Simulation summary

Task: estimate the DFT (PBEsol) result for RbLiSnCl6 in P312 (-0.8% biaxial strain in the (0001) plane).
Answer: atomic volume 29.3 Å³/atom

Task: estimate the r2SCAN meta-GGA result for V4C3 in R-3m.
Answer: atomic volume 9.7 Å³/atom

Task: estimate the r2SCAN meta-GGA result for CuSnF6 in P-1.
Answer: atomic volume 13.1 Å³/atom
Measurements on it find a volume of 13.44 Å³/atom (diffraction).

Task: estimate the rVV10 result for ScSBr in C2/m.
Answer: atomic volume 28.0 Å³/atom